DFT results

* herzenbergite (tin monosulfide), at 3 GPa: vdW-DF3-opt1 volume 22.6 Å³/atom; vs experiment: SnS (Pnma) at ambient pressure: volume = 24.19 Å³/atom (diffraction)
* Au3Zn [P4/mmm]: HSE12 density of states within about 0.2 eV of the Fermi level 0.229 states/eV per atom, mean Fermi velocity 12.94 10⁵ m/s
* Ti2CoGa [F-43m]: OFR2 volume 13.9 Å³/atom
* monoclinic Lu3AlC2F4 [Cm]: GGA-PBEsol (remark: doubtful) hole mass (harmonic mean over directions) 0.946 m_e
* trigonal BaSi2 [P-3m1], at 6 GPa: GGA-PBEsol resistivity from phonons at 300 K (in the basal plane) 19.44 μΩ cm, resistivity from phonons at 300 K (along c) 38.83 μΩ cm, electron-phonon coupling constant λ 0.438, electrons' mean free path at 300 K 7.914 nm
* orthorhombic Hf3C [Immm]: MACE-MPA-0 (machine-learned potential) (remark: without LO-TO splitting) top optical phonon 487 cm-1
* tetragonal NaAlSnTe4 [I-4]: MS1 hole mass (harmonic mean over directions) 1.187 m_e
* anatase (titanium dioxide): CHGNet 0.3.0 (machine-learned potential) volume 11.7 Å³/atom; vs experiment: volume = 12.01 Å³/atom (diffraction)
* rhombohedral ordered TiPdGe0.5Si0.5 [R3m]: B3LYP volume 17.4 Å³/atom
* tetragonal ordered In0.5Ga0.25Al0.25S [I-4]: LDA lowest optical phonon at the zone centre (negative if imaginary) 42.61 cm⁻¹
* hexagonal SrPdAs [P6_3/mmc], lattice parameters set to SrPdP values: r²SCAN lowest optical phonon at the zone centre (negative if imaginary) 69.39 cm⁻¹
* tetragonal Ti2PdNi3Al2 [P-4m2], shear strain of +3% between the [001] and [100] directions: GGA-PBEsol lowest optical phonon at the zone centre (negative if imaginary) 77.71 cm⁻¹